DFT results

compound; symmetry; system; functional; remark; result; experimental value
hexagonal S2TaTl3; P-6m2; -; r²SCAN+rVV10, from the optical spectrum; -; free-carrier plasma energy 5.34 eV; -
orthorhombic BaCu6O4; Pnna; -; r²SCAN+U; -; K0 66 GPa; -
cubic Be4O7Se; F-43m; temperature: 450; r2SCAN meta-GGA; -; κph ∥ c (450 K, BTE, r2SCAN) 27.47 W/(m·K); -
CdSb2; I4122; temperature: 600, bands: hse06; Boltzmann transport at a constant relaxation time (r²SCAN's bands fitted to HSE06's, with spin-orbit coupling); -; undoped Seebeck coefficient at 600 K -130 μV K⁻¹; -
tetragonal Sc3SeTe2; I4/mmm; spin-orbit: if heavy; Eliashberg theory (on r²SCAN's linear response, with PBEsol's spin-orbit correction); -; "clean-limit coherence length (r2SCAN, with any SOC correction) 97 nm; superconducting gap variation across the Fermi surface (r2SCAN, SOC-corrected where applicable) 97 %; r2SCAN λ⟨ω²⟩ with spin-orbit correction where applied 137 meV²"; -
Zn(NO3)2; R-3; (0001) surface; r²SCAN+rVV10; -; valence band maximum below the vacuum level 7.5 eV; -
orthorhombic LaO9Ta3; Pmmm; -; r2SCAN meta-GGA; -; volume 14 Å3/atom; LaO9Ta3 (Pnma): volume 12.11 Å³/atom (diffraction)
tetragonal ILi; I4/mmm; -; HSE06 hybrid DFT; -; calculated energy band gap 4.4 eV; ILi (Fm-3m): band gap 5.9 eV
ZnS; P42/mnm; temperature: 300; HSE06 hybrid DFT; -; "largest eigenvalue of the κl tensor at 300 K (HSE06 + BTE) 22.29 W/(m·K); direction-averaged LTC in the isotopically pure limit at 300 K (phonon BTE at the HSE06 level) 19.07 W/(m·K); HSE06-BTE ratio of four-phonon to total scattering for heat-conducting modes at T = 300 K 15.7 %; mean free path above which phonons carry half of the heat at 300 K (Boltzmann transport, HSE06) 263.2 nm; κ_lat (a axis, 300 K, HSE06 BTE) 16.14 W/(m·K); lattice thermal conductivity along the b axis at 300 K from the Boltzmann transport equation with HSE06 16.14 W/(m·K)"; ZnS (wurtzite, P63mc): thermal conductivity 27 W/(m K) (in the basal plane)
BaAu2S2; I41/amd; temperature: 600, bands: hse06, carriers: holes, doping: 19; phonons at Γ and the response to a field (r²SCAN+rVV10); -; "static dielectric constant used in AMSET 13.1; effective polar optical phonon energy ħω_po 11 meV"; -
monoclinic Ga2GeO5; C2/m; -; r2SCAN meta-GGA; -; "density 5.24 g/cm^3; E_coh per atom 4.93 eV/atom"; Ga2GeO5 (Pnnm): density 4.98 g/cm³
orthorhombic BeLa2O4; Pnma; -; PBE0; -; Eg (PBE0) 5.94 eV; -
defect chalcopyrite Al2HgTe4; -; (110) facet; r2SCAN meta-GGA; may be polar; specific surface energy 0.4 J/m^2; -
orthorhombic GeMnO4; Cmmm; -; r²SCAN+U; -; calculated energy band gap 1.0 eV; -
monoclinic AgIr3O8; P2; -; r2SCAN meta-GGA; -; K0 198 GPa; -
C11b CuHf2; -; -; r²SCAN+rVV10; -; magnetization M 0.0 Bohr magnetons per atom; -
spinel LiO4Ti2; Fd-3m; double counting: following, bands: r2scan, kelvin: 600, wavelength: 5000; r²SCAN+DMFT at 600 K with no U on the anions, paramagnetic, from the conductivity under 0.5 eV; -; ħω_p (DMFT, σ(ω) integrated from 0 to 0.5 eV) 2.20 eV; -
rhombohedral FeMg2O6Sb; R3; -; r²SCAN+U; -; enthalpy of formation -2.3 eV/atom; -
WRuOs; Ama2; -; r2SCAN meta-GGA; -; volume 14 Å3/atom; -
trigonal N3ScY2; P-3m1; temperature: 300; Boltzmann equation in PET-MAD, on a structure that the potential relaxed and DFT didn't; -; "off-diagonal share of the lattice thermal conductivity at 300 K in an MLIP-based BTE calculation 4.05 %; proportion of heat-carrying phonon scattering due to 4-phonon interactions at 300 K (Peierls-Boltzmann equation, machine-learning force field) 7.2 %; Λ at κ_cum/κL = 0.5 (MLP-based phonon BTE, 300 K) 25.9 nm; κph(300 K) along a from Boltzmann transport with a machine-learned force field 10.25 W/(m·K); phononic thermal conductivity κph parallel to the crystallographic b axis at 300 K from the BTE with a machine learning potential (MLP) 10.25 W/(m·K); lattice thermal conductivity along [001] at 300 K obtained by solving the BTE with MLIP force constants 10.83 W/(m·K)"; -
tetragonal F4Fe; I4_1md; wavelength: 193; HSE06 with independent particles, at long wavelengths; -; "long-wavelength refractive index (HSE06-IPA) 1.72; static birefringence Δn (HSE06, IPA) 0.111"; -
Zr3B4Se; P-6m2; spin-orbit: if heavy; r2SCAN meta-GGA; -; "lowest principal value of ρe-ph at 300 K from r2SCAN with any correction for spin-orbit interaction 10.48 micro-ohm cm; ρ_max/ρ_min over directions (r2SCAN, SOC-corrected where applicable) 1.58; electrical resistivity due to phonon scattering at 77 K in the Ziman approximation, using r2SCAN with any correction for spin-orbit interaction 0.85 micro-ohm cm; d ln ρe-ph/dT at T = 300 K (r2SCAN, SOC-corrected where applicable) 0.460 % per K; τ_Drude(300 K) 38.5 fs; ħω_p (r²SCAN) 3.26 eV"; -
Li3BC2; C2/m; -; r2SCAN meta-GGA; -; ΔR between polarizations at 633 nm 22 points; -
rhombohedral C3HfMoTi; R-3m; -; r2SCAN meta-GGA; -; enthalpy of formation -0.7 eV/atom; -
monoclinic ordered Mg0.75Hg0.25As4; C2; temperature: 300, bands: hse06, carriers: holes, doping: 19; AMSET without the carriers' screening of phonons (r²SCAN's bands fitted to HSE06's, with spin-orbit coupling); -; "μh (AMSET, 300 K) 42 cm2/V·s; second-best-axis μp at 300 K computed with AMSET 6 cm2/V·s; fraction of hole scattering due to polar phonons in the pure crystal at 300 K 85 %; 1/τ_POP (holes, pure crystal, 300 K) 66.9 per ps; AMSET carrier mobility at a p-type doping level of 10¹⁹ cm⁻³ and T = 300 K 35 cm2/V·s; AMSET-predicted p-type electrical conductivity at a carrier density of 10¹⁹ cm⁻³ and T = 300 K 57 S/cm"; -
hexagonal AsSeTi2; P6_3/mmc; -; r²SCAN+rVV10; -; volume 18 Å3/atom; -
tetragonal Nb4Si3W; I4/mcm; (100) facet; r2SCAN meta-GGA; -; specific surface energy 2.7 J/m^2; -
Ga19Sb15P4; R3; -; r2SCAN meta-GGA; -; volume 27 Å3/atom; -
MnGe2O6; P42/mnm; temperature: 300; Boltzmann equation in r²SCAN+U; -; "mean phonon Γ/ω at 300 K (r2SCAN+U BTE) 0.80 %; relative contribution of phonon coherences to the lattice thermal conductivity at 300 K (BTE, r2SCAN+U) 1.38 %"; -
Ba4InO; Cmcm; -; r²SCAN+rVV10; the magnetic order is undecided; "max. atomic moment 0.06 Bohr magnetons; magnetisation μ0M 0.06 T; absolute spin polarisation at the Fermi level 66 %"; -
rhombohedral Al3MnSb3Se; R3m; start: HSE06; spin-polarised G0W0@HSE06 (with r²SCAN+U's spin-orbit coupling added); -; "HSE06+G0W0 band gap with spin-orbit coupling 1.90 eV; conduction-band-edge exchange splitting ΔEex (G₀W₀/HSE06 + SOC) 0.00 eV; separation between the CBM and the lowest empty d state in spin-orbit-corrected one-shot GW starting from HSE06 0.88 eV"; -
cubic Be3MoN4; P-43m; -; r2SCAN meta-GGA; -; K0 197 GPa; -